Calculated properties

Q: What does HSE06+D3 give for a 2D sheet of hafnium pentatelluride (HfTe5) (Cm) (3L) (remark: doubtful)?
A: The ionisation energy is 4.91 eV.

Q: What does DFT-HSE06 give for the (0001) surface of BaMo3Te3 (P63/m) (6.8 Å film)?
A: The ionisation energy is 3.07 eV.

Q: What does DFT-r2SCAN give for the (100) surface of RbMgSb (P4/nmm) (21.8 Å film)?
A: The ionisation energy is 3.54 eV.

Q: What does DFT-HSE06 give for the (010) surface of KH2N (P21212) (10.5 Å film)?
A: The ionisation energy is 3.78 eV.

Q: What does HSEsol give for the α-ferric oxide(11-20) surface (R-3c) (4.7 Å thick)?
A: The ionisation energy is 6.27 eV.
Measurements on Fe2O3 (hematite (alpha, corundum type), R-3c) find an ionisation energy of 6.6 eV (film, photoelectron spectroscopy).

Q: What does DFT-PBEsol give for the (010) surface of Li2PbO3 (C2/c) (13.9 Å film)?
A: The ionisation energy is 5.40 eV.

Q: What does DFT-HSE06 give for the S1 Se3 Zn4(11-20) surface (P3m1) (9.8 Å thick)?
A: The ionisation energy is 6.46 eV.

Q: What does MS1 give for a 2D sheet of Ga3 S1 Se1 Te1 (Cm) (layer count 1) (remark: doubtful)?
A: The ionisation energy is 5.28 eV.

Q: What does vdW-DF3-opt2 give for the (010) surface of CaP4 (P21/c) (7.7 Å film)?
A: The ionisation energy is 4.58 eV.

Q: What does DFT-r2SCAN give for the K3 Nb1 Se2 Te2(110) surface (Fmm2) (16.2 Å thick)?
A: The ionisation energy is 5.36 eV.

Task: estimate the TASK result for the Cs1 Na1 Po1(100) surface (P4/nmm) (13.4 Å thick).
Answer: ionisation energy 3.68 eV

Task: estimate the DFT-r2SCAN result for the (010) surface plane of silicon carbide (SiC) (Amm2) (12.6 Å thick).
Answer: ionisation energy 4.34 eV
Experimentally, SiC (phase not stated) has an ionisation energy of 6.46 eV (p-type; sum of electron affinity and band gap).

Q: What does DFT (LDA) give for the Al2 Ba1 Te4(100) surface (P4/nbm) (4.2 Å thick)?
A: The ionisation energy is 5.41 eV.

Q: What does PBEsol+D3(BJ) give for a sheet of PbCdBr2I2 (C2/m) (1 layer)?
A: The ionisation energy is 6.29 eV.

Task: estimate the HISS result for the Cd1 Pb4 Te5(100) surface (C2/m) (11.6 Å thick).
Answer: ionisation energy 4.95 eV

Q: What does DFT-HSE06 give for the (11-20) surface plane of rubidium nickel tribromide (RbNiBr3) (P6_3/mmc) (10.9 Å thick) (remark: not the ground state)?
A: The ionisation energy is 6.68 eV.

Q: What does DFT-r2SCAN give for the Cu1 Mg1 P1(11-20) surface (P6_3mc) (5.9 Å thick) (remark: doubtful: the cells may differ in a second way, such as a distortion that only some of them made, so their differences needn't come from the stated change)?
A: The ionisation energy is 4.79 eV.

Task: estimate the vdW-DF2 result for the Ag2 Hg1 Se3 Si1 Te1(010) surface (Cm) (8.3 Å thick).
Answer: ionisation energy 5.81 eV

Task: estimate the DFT-HSE06 result for the As2 Na5 Rb1(010) surface (Immm) (13.4 Å thick).
Answer: ionisation energy 2.86 eV

Q: What does DFT (LDA) give for a slab cut parallel to the (100) plane of Ag1 O4 V1 Zn1 (approx. thickness 8 Å, Se instead of the outermost O)?
A: The ionisation energy is 5.78 eV.

Task: estimate the HISS result for the H1 K1 Na1 P1(11-20) surface (P3m1) (12.4 Å thick).
Answer: ionisation energy 3.17 eV

Q: What does r²SCAN+D3(BJ)-ATM give for the Cd2 Mg1 Se5 Zn2(11-20) surface (R3m) (8.3 Å thick)?
A: The ionisation energy is 6.05 eV.

Q: What does sX-LDA give for the Al3 As2 Sb1(010) surface (Pmn2_1) (12.4 Å thick)?
A: The ionisation energy is 5.53 eV.

Task: estimate the DFT (LDA) result for the α-gallium oxide(11-20) surface (R-3c) (10.0 Å thick).
Answer: ionisation energy 7.44 eV

Task: estimate the DFT-PBEsol result for the Ca1 F6 Mn1(100) surface (C2/m) (11.7 Å thick).
Answer: ionisation energy 7.99 eV

Task: estimate the DFT-r2SCAN result for the Bi1 Cl6 Li2 Rb1(11-20) surface (R-3) (9.9 Å thick) (remark: doubtful: the cell's symmetry or starting geometry may have kept it from a lower structure).
Answer: ionisation energy 7.29 eV

Q: What does DFT (LDA) give for Se substituting for S (site 3 of 5) in a sheet of Mo3S5Te (1 in 15) (remark: doubtful)?
A: The ionisation energy is 5.32 eV.

Task: estimate the MGGAC result for a sheet of CoCl3 (P-31m) (4 layers).
Answer: ionisation energy 7.81 eV

Task: estimate the r²SCAN+D3(BJ) result for the Cs2 Se4 Tl1 V1(100) surface (I-42m) (12.7 Å thick).
Answer: ionisation energy 5.44 eV

Task: estimate the r²SCAN+D4 result for the Hg2 S3 Te1 Zn2(11-20) surface (P3m1) (4.0 Å thick).
Answer: ionisation energy 5.92 eV

Q: What does DFT-r2SCAN give for the (001) surface of SrCa2Te3 (Immm) (20.4 Å film)?
A: The ionisation energy is 4.59 eV.

Q: What does r²SCAN+D3(BJ) give for the (11-20) surface of Rb2K2CdP2 (R-3m) (14.5 Å film)?
A: The ionisation energy is 2.73 eV.